Computed values

Compound	Space group	observed	Method	Volume per atom [Å^3/atom]
C7H5KOS	C2/c	-	r2SCAN+rVV10	11.9
orthorhombic MgRuB₄	Pbam, No. 55	-	r2SCAN	9.3
tetragonal TiPt₆Sn	P4/mmm, No. 123	-	r2SCAN	15.7
triclinic Li₈Mn₂Pa₂O₁₁	P1, No. 1	-	r2SCAN+U	11.1
monoclinic TaW₄Mo	P2₁/m, No. 11	-	r2SCAN	16.1
monoclinic La₂Zr₃Si₄	P2₁/c, No. 14	-	r2SCAN	21.8
orthorhombic NiPdSe	Pnma, No. 62	-	r2SCAN	14.7
tetragonal KSrNpO₄	I4mm, No. 107	-	r2SCAN+U	17.4
rhombohedral Pa₂O₄F	R3̄m, No. 166	-	r2SCAN	14.1
monoclinic Rb₃K₂NaI₆	C2/m, No. 12	-	r2SCAN+rVV10	43.9
rhombohedral MnZr₂TiS₆	R3, No. 146	-	r2SCAN	20.3
orthorhombic K₂CdCl₄	Pbam, No. 55	-	r2SCAN+rVV10	27.6
tetragonal NbVAl₂	I4/mmm, No. 139	-	r2SCAN	15.5
RbCuHfTe2Se	Cmcm	-	r2SCAN+rVV10	27.7
monoclinic Pd₈Cu₂Ge	C2/m, No. 12	-	r2SCAN	14.3
triclinic C₁₀H₁₇NO₃S	P1̄, No. 2	-	r2SCAN+rVV10	8.3
cubic Y₆Mg₂₃Rh	Fm3̄m, No. 225	-	r2SCAN	24.4
orthorhombic NaSrFeF₆	P2₁2₁2₁, No. 19	volume = 14.51 Å³/atom (diffraction)	r2SCAN+U	14.4
Ca4RuGa	C2/c	-	r2SCAN	27.2
orthorhombic Y₁₂Cu₅Al	Immm, No. 71	-	r2SCAN	25.7
hexagonal Dy₃NiGaS₇	P6₃, No. 173	-	r2SCAN	20.2
monoclinic Sr₂CrTiO₆	C2/m, No. 12	-	r2SCAN+U	11.5
monoclinic Y₂MnHfO₆	P2₁/c, No. 14	-	r2SCAN+U	12.6
tetragonal Ba₂YWO₆	P4₂/m, No. 84	-	r2SCAN+U	14.9